{"formula": "La4O4Se3", "sg": "Amm2, no. 38", "experimental value": "volume 21.19 Å³/atom (diffraction)", "xc": "HSE06", "average volume per atom [A^3/atom]": 21.0}
{"formula": "Ga3MoO6", "sg": "R-3, no. 148", "xc": "r2SCAN", "average volume per atom [A^3/atom]": 10.1}